Simulation summary

rhombohedral Ti2Se2S (R-3m)
functional: DFT-r2SCAN
volume: 19.8 Å3/atom

hexagonal CaThNi8B2 (P6/mmm)
functional: r2SCAN, for the best-conducting or the mean polarisation
first plasmon energy E_p (best-conducting or mean polarisation): 9.29 eV

tetragonal SrAu2Ge2 (I4/mmm)
functional: DFT-r2SCAN
volume: 21.4 Å3/atom
observed: volume 21.05 Å³/atom (diffraction)

orthorhombic CsLi2Sb (Pmmn)
functional: DFT-r2SCAN
ρ: 3.48 g/cm3
signed distance to the hull of all other phases (positive above): -25 meV per atom
cohesive energy (E_coh): 2.30 eV per atom

orthorhombic SrPbTi2O6 (Pmc21), wavelength: 1064
functional: crystal optics for second-harmonic generation (r2SCAN's bands, shifted to HSE06's gap)
spatial walk-off in the optimum phase-matching direction for SHG of 1064 nm light: 0.5 °
birefringence value (Δn) at λ = 1064 nm: 0.088
min. phase-matched λ_2ω: 497 nm

tetragonal Pd3BeH (P4/mmm)
functional: DFT-r2SCAN
ħω_p (r²SCAN): 5.96 eV
ρ(300 K) for 8 nm × 8 nm wire from r2SCAN: 28.3 μΩ-cm
electron-phonon resistivity at 77 K in the Ziman approximation: 1.88 μΩ-cm
r2SCAN phonon-limited TCR at 300 K: 0.41 % per K
Drude mean free time of electrons at 300 K from the r2SCAN functional: 8.2 fs
r2SCAN electrical resistivity anisotropy ratio (max/min): 2.46

tetragonal Zr3AuN (I4/mcm)
functional: r2SCAN+rVV10
signed spin polarisation of the current (majority +, minority −): 0.0 %
root mean square Fermi velocity: 2.82 10⁵ m/s
smallest principal plasma frequency: 2.61 eV
ρλ: 19.4 10⁻¹⁶ Ω m²
resistivity times electron mean free path along the axis where the product is smallest: 16.9 10⁻¹⁶ Ω m²
resistivity × electron MFP, worst axis: 21.0 10⁻¹⁶ Ω m²

cubic Sr3SbI3 (Pm-3m)
functional: r2SCAN+rVV10
E_form: -1.75 eV per atom

trigonal ScHfI6 (P-31m)
functional: r2SCAN+rVV10
volume: 38.4 Å3/atom

tetragonal KLiPo (P4/nmm)
functional: r2SCAN+rVV10
volume: 31.7 Å3/atom

orthorhombic LiNb2O4Br3 (Cmm2)
functional: r2SCAN+rVV10
volume: 18.4 Å3/atom

cubic Cs2TlScF6 (Fm-3m)
functional: r2SCAN+rVV10
E_form: -3.38 eV per atom